Computed values

compound & space group & experimental value & method & remark & result \\
\hline
GaTaW8Se6S12 & P63/mmc & - & r2SCAN+rVV10 & - & bulk modulus B_0 42 GPa \\
orthorhombic CaZrO3 & - & density 4.621 g/cm³ (perovskite type, X-ray cell volume) & r²SCAN & - & calculated density 4.62 g/cm^3; atomisation energy per atom 6.85 eV/atom \\
corundum-type In2O3 & R-3c & volume 12.61 Å³/atom (diffraction) & r²SCAN & - & average volume per atom 12.8 Å³ per atom \\
Na2CdSnTe4 & I-4 & - & HSE & - & theoretical electronic band gap 1.90 eV \\
Ti2BO & I41/amd & - & r²SCAN & - & shear modulus G 160 GPa; modulus of elasticity in tension 387 GPa \\
Ba2MgAu3 & Pmmn & - & r²SCAN & - & calculated density 8.49 g/cm^3; E_hull (compound itself excluded from the hull) 10 meV atom⁻¹; atomisation energy per atom 3.41 eV/atom; DOS(E_F) 0.60 per eV per atom \\
Mg3Hg2Be5F20 & Fddd & - & r²SCAN & - & theoretical electronic band gap 4.53 eV \\
Hf3Zr7TlC9Sb & P-6m2 & - & r²SCAN & - & heat of formation -0.94 eV/atom \\
Sr8Hf2TiGe5O24 & I41/amd & - & r²SCAN & - & calculated density 6.52 g/cm^3; E_hull (compound itself excluded from the hull) 43 meV atom⁻¹; atomisation energy per atom 5.86 eV/atom \\
Y4Al3Cr3F30 & R-3 & - & r²SCAN & - & shear modulus G 29 GPa; modulus of elasticity in tension 57 GPa \\
Fe2CoAs & F-43m & - & r²SCAN & - & net magnetization 1.51 μ_B/atom \\
HfGeSi (021) surface & Cmcm & - & RPBE & - & E_ad of H using RPBE 0.10 eV \\
VW6O12 & R-3 & - & r²SCAN & - & heat of formation -2.05 eV/atom \\
Fe2Co4NiAl3 & R-3m & - & r²SCAN & - & heat of formation -0.45 eV/atom \\
KSr4SiS4 & Pban & - & r²SCAN & - & average volume per atom 28.2 Å³ per atom \\
NaTaPd6 & Pmmn & - & r²SCAN & - & heat of formation -0.27 eV/atom \\
cubic Cs2TlAgCl6 (311) surface & - & - & r2SCAN+rVV10 & - & E_surf 0.35 J/m^2 \\
Lu2YC & Immm & - & r2SCAN+D4 & with most of the surface rearranged & elongation of the Wulff shape 1.16; flatness of the Wulff polyhedron 1.03; fractional area of the dominant set of symmetry-equivalent faces on the Wulff polyhedron 45 %; weighted surface energy of the Wulff shape 1.16 J/m^2; energy of formation for a particle 5 nanometres in size -0.056 eV/atom; equilibrium crystal shape (ECS) sphericity Ψ 0.93 \\
Zn3Sn2O7 & Cmc21 & - & HSE & - & theoretical smallest direct band-gap energy E_g,dir 2.99 eV; theoretical SOC-corrected band gap 2.99 eV \\
Tl2Ag2HfTe4 & P42/mcm & - & r2SCAN+rVV10 & - & bulk modulus B_0 24 GPa \\
SrYPd6B (110) surface & F-43m & - & r²SCAN & - & E_surf 1.35 J/m^2 \\
SrAuAl (11-22) surface & P-6m2 & - & r²SCAN & - & vacuum work function 3.23 eV \\
Cu3HfTa3O11 & C2/c & - & r2SCAN+U (on a learned potential's structures, which DFT didn't relax again where its forces were small, with any size correction from that potential's own relaxations) & here with no correction for the supercell's size & activation energy for oxygen migration by the vacancy mechanism along the most favourable path 0.60 eV \\
Ta4Co3Au2 (100) surface & I4/mcm & - & r²SCAN & - & E_surf 2.21 J/m^2 \\